Computed values

anti-CdI2-type Ti2O, Pb replacing Ti, site fraction 1/18 / r2SCAN / a-axis lattice constant 2.965 Å / unit-cell edge length c 4.939 Å / average of the 3 shortest interatomic distances from the doping site 2.553 Å / relative change in mean atomic volume 3.007 %
Co2AuTe4 (space group I41/amd), Br replacing Te, site fraction 1/16 / r2SCAN / a-axis lattice constant 7.725 Å / unit-cell edge length c 10.91 Å / average of the 4 shortest interatomic distances from the doping site 2.658 Å / relative change in mean atomic volume 0.210 %
W4CoCuAl10 (space group P4/mmm), Re replacing W (next to 8 Al and 4 Cu), Re doping level: 12.5% / PBEsol / a-axis lattice constant 3.739 Å / unit-cell edge length c 16.33 Å / average of the 12 shortest interatomic distances from the doping site 2.682 Å / relative change in mean atomic volume -0.470 %
Ni6In2N (space group P4/mmm) / r2SCAN / a-axis lattice constant 3.778 Å / unit-cell edge length c 7.533 Å
Chevrel-phase Mo3Se4 / r2SCAN / a-axis lattice constant 9.771 Å / unit-cell edge length c 11.35 Å [observed: a = 9.545, c = 11.21 Å (diffraction)]
CoTl2GeO6 (space group R3) / r2SCAN / a-axis lattice constant 5.393 Å / unit-cell edge length c 13.55 Å
monoclinic CaGe2O5, Zn replacing Ca, site fraction 1/4 / HSE06 / a-axis lattice constant 6.484 Å / b-axis length 8.734 Å / unit-cell edge length c 6.919 Å / average of the 7 shortest interatomic distances from the doping site 2.367 Å / relative change in mean atomic volume -2.181 %
tetragonal Cu2CdGeSe4, Sb replacing Se, site fraction 1/16 / r2SCAN / a-axis lattice constant 5.782 Å / unit-cell edge length c 11.19 Å / average of the 4 shortest interatomic distances from the doping site 2.592 Å / relative change in mean atomic volume 1.300 %
calcium titanate-type MgAl2O4, Se replacing O (next to 2 Al and 2 Mg), site fraction 1/40 / HSE06 / a-axis lattice constant 2.787 Å / b-axis length 9.227 Å / unit-cell edge length c 9.553 Å / average of the 4 shortest interatomic distances from the doping site 2.265 Å / relative change in mean atomic volume 3.363 %
LaNiIn (space group P31m), Cd replacing In, site fraction 1/9 / r2SCAN / a-axis lattice constant 7.586 Å / unit-cell edge length c 4.033 Å / average of the 12 shortest interatomic distances from the doping site 3.174 Å / relative change in mean atomic volume -0.139 %
elpasolite K2NaCrF6, Co replacing Cr, site fraction 1/4 / r2SCAN / a-axis lattice constant 8.236 Å / average of the 6 shortest interatomic distances from the doping site 1.917 Å / relative change in mean atomic volume 0.054 %
Cu2ZnSiS2Se2 (space group C2) / r2SCAN / a-axis lattice constant 12.00 Å / b-axis length 5.365 Å / unit-cell edge length c 5.375 Å
LiNbO3-type ZnTiO3, Mo replacing Ti, site fraction 1/8 / r2SCAN / a-axis lattice constant 5.106 Å / unit-cell edge length c 13.79 Å / average of the 3 shortest interatomic distances from the doping site 1.985 Å / relative change in mean atomic volume 0.745 %
ErAuCu4 (space group F-43m), Zn substituting for Cu, 25% Zn / PBEsol / a-axis lattice constant 7.058 Å / average of the 6 shortest interatomic distances from the doping site 2.493 Å / relative change in mean atomic volume 2.310 %
MgI2 (space group P3m1) / r2SCAN+D3(BJ) / a-axis lattice constant 4.154 Å / unit-cell edge length c 20.72 Å
K2TiS3 (space group C2/c) / r2SCAN / a-axis lattice constant 11.72 Å / b-axis length 8.337 Å / unit-cell edge length c 6.537 Å